Calculated properties

PbTaSe2 (P-6m2) was studied in MS2, where its longitudinal speed of sound equals 3.20 km/s, its transverse speed of sound equals 1.55 km/s and its Debye temperature equals 158 K. In the lab, it shows a Debye temperature of 144 K (single crystal, calorimetric, low-temperature heat capacity). Within r2SCAN, antifluorite Mg2Ge (Fm-3m) is found to have a bulk modulus of 57 GPa. Experimentally, it has a bulk modulus of 54.6 GPa (single crystal, from measured single-crystal elastic constants). Within optB88-vdW, antifluorite Mg2Pb is found to have an elastic constant C33 of 63.2 GPa, an elastic constant C44 of 28.3 GPa and an elastic constant C66 of 28.3 GPa. As measured, it has a C44 of 30.9 GPa. Within r2SCANh, α-Bi2O2(SeO3) (Aem2) (remark: of the electrons alone, at long wavelengths) is found to have a refractive index of 2.10 and a birefringence of 0.124. Within HSE06, BaSm2ZnO5 (Pnma) is found to have a lattice constant a of 12.546 Å, a lattice constant b of 5.798 Å and a lattice constant c of 7.217 Å. When it is measured, a = 7.204, b = 12.588, c = 5.812 Å (orthorhombic green phase (BaY2CuO5 type), (Pbnm setting, x-ray powder Rietveld refinement, on the paper's own axes). TbInO3 (P6_3cm) was studied in SCAN, where its formation energy equals -2.9 eV per atom. RbY(TeO3)2 (Pnma) was studied in vdW-DF3-opt2, where its formation energy equals -2.0 eV per atom. Ca2CuO3 (Immm) was studied in rev-vdW-DF2, where its volume equals 12 Å³ per atom. Measurements on it find a volume of 12.56 Å³/atom (diffraction).